DFT results

At the r²SCAN level, orthorhombic Cu1 O1 Y3 (Cmcm) (ISPIN = 1) shows an atomic volume of 20.4 Å³ per atom. According to r2SCAN+rVV10, monoclinic Ag1 Co1 O8 S2 (C2/m) (ISPIN = 1) has an atomic volume of 11.4 Å³ per atom. According to r²SCAN, monoclinic B1 Rb3 S3 (P21/c) has an atomic volume of 30.2 Å³ per atom. Measurements on B1 Rb3 S3 (P21/c) find a volume of 29.69 Å³/atom (diffraction). According to r2SCAN+U, rhombohedral La2 Mg1 Ni1 O6 (R-3) has an atomic volume of 11.4 Å³ per atom. At the r²SCAN level, orthorhombic Al2 Ge1 O5 (Cmcm) shows an atomic volume of 9.8 Å³ per atom. According to r²SCAN, monoclinic K2WO4 (potassium orthotungstate) (C2/m) has an atomic volume of 18.3 Å³ per atom. In experiments on it, the volume is 18.36 Å³/atom (diffraction). At the r²SCAN level, monoclinic Ac2 C2 Te1 (C2/c) shows an atomic volume of 26.5 Å³ per atom. At the r²SCAN level, wurtzite zinc monoxide (P63mc) shows an atomic volume of 11.8 Å³ per atom. In the lab, it shows a volume of 11.90 Å³/atom (293 K, diffraction). At the r²SCAN level, tetragonal Cs2 Cu1 F6 (I4/mmm) shows an atomic volume of 19.8 Å³ per atom. Experimentally, Cs2 Cu1 F6 (Fm-3m) has a volume of 19.41 Å³/atom (diffraction). At the r²SCAN level, orthorhombic Fe3 Ni1 (Cmmm) shows an atomic volume of 11.5 Å³ per atom. According to r²SCAN, tetragonal Al5 Nb1 Ti2 (P4/mbm) has an atomic volume of 16.0 Å³ per atom. According to r²SCAN, CuAl2-type iron hemiboride has an atomic volume of 9.2 Å³ per atom. In experiments on Fe2B (I4/mcm), the volume is 9.24 Å³/atom (diffraction). According to r²SCAN, MnP-type iron monoarsenide has an atomic volume of 14.0 Å³ per atom. In experiments on it, the volume is 13.81 Å³/atom (diffraction). At the r²SCAN level, tetragonal Mg4 O5 Zn1 (I4/m) shows an atomic volume of 9.4 Å³ per atom. At the r2SCAN+rVV10 level, orthorhombic Ga1 S3 Tm1 (Ama2) shows an atomic volume of 24.6 Å³ per atom. According to r²SCAN, monoclinic Li2 S3 Sn1 (C2/c) has an atomic volume of 18.2 Å³ per atom. When Li2 S3 Sn1 (C2/c) is measured, the volume is 18.06 Å³/atom (296 K, diffraction). At the r²SCAN level, orthorhombic C1 Co2 Pr2 Sn1 (Immm) shows an atomic volume of 19.8 Å³ per atom. At the r²SCAN level, tetragonal B4 Co4 Hf1 Zr1 (P4/mmm) shows an atomic volume of 10.1 Å³ per atom. According to r²SCAN, cubic Ga2 Hg1 O4 (Fd-3m) has an atomic volume of 11.7 Å³ per atom. At the r2SCAN+rVV10 level, orthorhombic barium dibromide (Pnma) shows an atomic volume of 33.6 Å³ per atom. When BaBr2 (Pnma) is measured, the volume is 33.90 Å³/atom (diffraction). At the r²SCAN level, hexagonal Ga3 Ni2 Y1 (P6/mmm) shows an atomic volume of 15.4 Å³ per atom. According to r2SCAN+rVV10, hexagonal Ga4 Se3 Te1 (P63mc) has an atomic volume of 26.0 Å³ per atom. According to r²SCAN, rhombohedral La1 Mg2 Ni9 (R-3m) has an atomic volume of 13.4 Å³ per atom. At the r2SCAN+rVV10 level, monoclinic Ag2 Cd1 Se1 Si1 Te3 (Cm) shows an atomic volume of 29.4 Å³ per atom. At the r2SCANh level, monoclinic O2 Sn1 Zn1 (C2/m) shows an atomic volume of 15.2 Å³ per atom. At the r²SCAN level, orthorhombic As1 La1 S3 (Pna21) shows an atomic volume of 23.9 Å³ per atom. At the r2SCAN+D4 level, rhombohedral Bi2 Ge1 Te4 (R-3m) shows an atomic volume of 32.8 Å³ per atom. When it is measured, the volume is 29.61 Å³/atom (diffraction). At the r²SCAN level, monoclinic S4 Sn1 Sr2 (P21/m) shows an atomic volume of 27.3 Å³ per atom. When S4 Sn1 Sr2 (Ama2) is measured, the volume is 26.61 Å³/atom (diffraction). According to r²SCAN, tetragonal C4 Hf1 Zr4 (I4/m) has an atomic volume of 14.5 Å³ per atom. According to r²SCAN, orthorhombic Mg2 Pd1 Sr1 (Cmcm) has an atomic volume of 25.4 Å³ per atom. According to r²SCAN, orthorhombic As1 Ni1 V1 (Pnma) has an atomic volume of 13.2 Å³ per atom. At the r²SCAN level, tetragonal As2 Ba2 Ca2 O1 (I4/mmm) shows an atomic volume of 27.0 Å³ per atom.